DFT results

Within rigid-ion Morse (force field), TiSiO4 (P-421m) is found to have a bulk modulus of 259 GPa.
Hf2Mo3N6W (#156) (-1.6% uniaxial strain along [0001]) was studied in DFT (PBEsol), where its volume equals 10.3 Å³/atom.
Within DFT-LDA, c-HfO2 is found to have a theoretical smallest direct gap of 3.727 eV. In the lab, HfO2 (monoclinic, P21/c) shows a smallest direct gap of 5.61 eV (powder, 300 K, diffuse reflectance).
Within DFT (PBEsol), CoMn2NiSb2 (#160) (at 6 GPa) is found to have a lattice constant a of 4.020 Å, a lattice constant c of 19.75 Å, a density of 8.489 g/cm³ and a mean distance to the nearest neighbour of 2.453 Å.
MnNi3PdPt3 (#99) was studied in DFT (PBEsol), where its volume equals 13.0 Å³/atom.
Within PET-MAD-S 1.6 (machine-learned potential), AgF2 (P42/mnm) (remark: doubtful: it includes the strain energy of another functional's geometry) is found to have a formation energy of -1.28 eV/atom. Measurements on AgF2 (Pbca) find a formation enthalpy of -360.1 kJ/mol, or -1.244 eV per atom (at 298 K, from a thermochemical table).
Within PBEsol+D3(BJ), OSn (#31) (+0.5% uniaxial strain along [001]) (remark: doubtful: it relaxed to a cell whose proportions differ from the given one's by over 8%) is found to have a lowest optical phonon at the zone centre (negative if imaginary) of 83.69 cm⁻¹.
Within PET-OMat-S (machine-learned potential), CGeSi10 (#8) is found to have a formation energy of 0.15 eV/atom.
Within DFT (r2SCAN), Ge2N4Sn (#6) is found to have a volume of 13.7 Å³/atom.
Within MS2, B2NP (#160) (-0.75% biaxial strain in the (0001) plane) is found to have a theoretical band gap of 0.59 eV.
CGe2SnZr2 (#156) was studied in DFT (PBEsol), where its volume equals 22.6 Å³/atom.
Al2Si2Sr (#164) (at 2 GPa) was studied in PW91, where its density of states within about 0.2 eV of the Fermi level equals 0.131 states/eV per atom.
Within DFT (PBE), HfSnO4 (Cmmm) (+3% uniaxial strain along [100], other dimensions held) is found to have an energy relative to the unstrained cell of 11.69 meV/atom and a uniaxial stress, positive in tension of 9.791 GPa.
HfO8Ti3 (#115) (+1% biaxial strain in the (100) plane) was studied in DFT (PBE), where its theoretical band gap equals 2.15 eV.
Within DFT (PBE), C2Nb3V (#156) (remark: doubtful: the cell is unstable against strain in DFT) is found to have an elastic constant C11 of 402.1 GPa, an elastic constant C12 of 125.8 GPa, an elastic constant C13 of 114.8 GPa, an elastic constant C33 of 417.2 GPa and an elastic constant C44 of -78.58 GPa.
Within PET-OMat-S (machine-learned potential), Cd2Al (I4/mmm) is found to have a volume of 21.2 Å³/atom.